{"formula": "hexagonal LaNi2Ir3 (21-30)", "sg": "P6/mmm", "case": "spin-unpolarized", "xc": "PBEsol", "surface formation energy [J m-2]": 2.40}
{"formula": "chalcopyrite CuBSe2", "sg": "I-42d", "xc": "DD-r2SCANH with spin-orbit coupling", "energy by which the lowest direct gap exceeds the band gap with the DD-r2SCANH functional [eV]": 0.00}
{"formula": "cubic Y2MgTe4", "sg": "Fd-3m", "xc": "r2SCAN+rVV10", "average volume per atom [Å³/atom]": 34.8}
{"formula": "rhombohedral Rb2Ca8Si3As2", "sg": "R-3m", "xc": "r2SCAN", "mean specific surface energy of the Wulff polyhedron [J m-2]": 0.17, "percentage of total facet area from the dominant form in the equilibrium morphology [%]": 73, "flatness of the crystal's equilibrium form": 5.33, "elongation ratio of the Wulff shape": 1, "sphericity of the Wulff shape": 0.58, "formation energy E_f of 5 nm NPs [eV per atom]": -0.635}
{"formula": "cuprite (dicopper oxide)", "xc": "r2SCAN+U+rVV10", "average volume per atom [Å³/atom]": 12.8, "observed": "volume 12.97 Å³/atom (diffraction)"}
{"formula": "tetragonal UCo2B2 (105)", "sg": "I4/mmm", "case": "spin-unpolarized", "xc": "PBEsol", "E_vac − EF [eV]": 3.74}
{"formula": "tetragonal RbTaCO", "sg": "P4/nmm", "xc": "r2SCAN", "magnetization M [μB per atom]": 0.00}
{"formula": "Ba2La5As4S3", "sg": "I4/mmm", "case": "compare: mixture", "xc": "PBEsol", "volume V from the PBE functional revised for solids (PBEsol) [Å³/atom]": 28.75, "energy of formation ΔEf (GGA-PBEsol) [eV per atom]": -1.794}
{"formula": "LaAlBr6", "sg": "C2/c", "xc": "r2SCAN+U, at the ground state's structure", "estimated energy separation from the Ce³⁺ 5d state to the conduction band minimum [eV]": 0.81}
{"formula": "hexagonal NiWN2 (10-14)", "sg": "P6_3/mmc", "xc": "r2SCAN", "E_vac − EF [eV]": 4.99}
{"formula": "orthorhombic CdB2O4 (cadmium metaborate)", "sg": "Pccn", "case": "(010) facet", "xc": "r2SCAN", "VBM depth below vacuum [eV]": 7.11}
{"formula": "tetragonal NdRuSiF", "sg": "P4/nmm", "case": "face: (0 0 1)", "xc": "a learned potential, on slabs that it relaxed and DFT didn't", "average surface energy of the equilibrium crystal shape from slabs relaxed with a machine-learned potential rather than DFT [J m-2]": 1.46, "area fraction of the dominant facet family in the Wulff shape (MLIP-relaxed slabs, no DFT relaxation) [%]": 25, "equilibrium morphology flatness from MLFF-optimised slabs without DFT re-optimisation": 1.7, "elongation of the Wulff polyhedron based on surface slabs relaxed by a machine-learned force field instead of DFT": 1, "ECS sphericity from MLFF-relaxed slabs without DFT relaxation": 0.91, "proportion of the equilibrium habit covered by {001} faces, based on MLP-relaxed slabs without DFT re-relaxation [%]": 25}